DFT results

Ir3Mo (P6_3/mmc), biaxially strained by +1.2% in the (11-20) plane by r²SCAN → lattice constant a 5.543 Å, lattice constant c 4.439 Å, density 19.10 g/cm³, mean distance to the nearest neighbour 2.726 Å, shortest distance from Mo to its first shell of neighbours 2.731 Å, longest distance from Mo to its first shell of neighbours 2.773 Å [experiment: unstrained Ir3Mo (P63/mmc): a = 5.487, c = 4.385 Å (polycrystal, X-ray powder diffraction)]
SnTi3 (Pm-3m) by HSE → density of states within about 0.2 eV of the Fermi level 0.838 states/eV per atom
Mo5Sc (C2/m), biaxially strained by +1.5% in the (001) plane by r²SCAN → density of states within about 0.2 eV of the Fermi level 0.661 states/eV per atom, energy relative to the unstrained cell 8.700 meV/atom, mean in-plane stress, positive in tension 5.554 GPa
ordered BaMgTe0.5Se1.5 (Pm) by GGA-PBEsol → hole mass (harmonic mean over directions) 0.318 m_e, shear modulus (Hill average) 22.16 GPa, Young's modulus (Hill average) 57.07 GPa, highest zone-centre vibration of the computed cell 251.2 cm⁻¹, energy of mixing from BaMgTe2 and BaMgSe2 in the R3m structure 7.847 meV/atom, Poisson's ratio (Hill average) 0.288